Simulation summary

1. CsSc4SiTe4 [R-3m]: r2SCAN+rVV10 volume per atom 27.9 A^3/atom
2. ordered GaAs0.25P0.75 [P-43m]: r2SCAN meta-GGA volume per atom 20.9 A^3/atom
3. Sr16Bi7PdPtSc7O48 [P1]: r2SCANh volume per atom 13.5 A^3/atom
4. hafnium germanate [I4_1/amd]: HSE06 hybrid DFT volume per atom 11.6 A^3/atom [observed: HfGeO4 (I41/a): volume = 10.34 Å³/atom (diffraction)]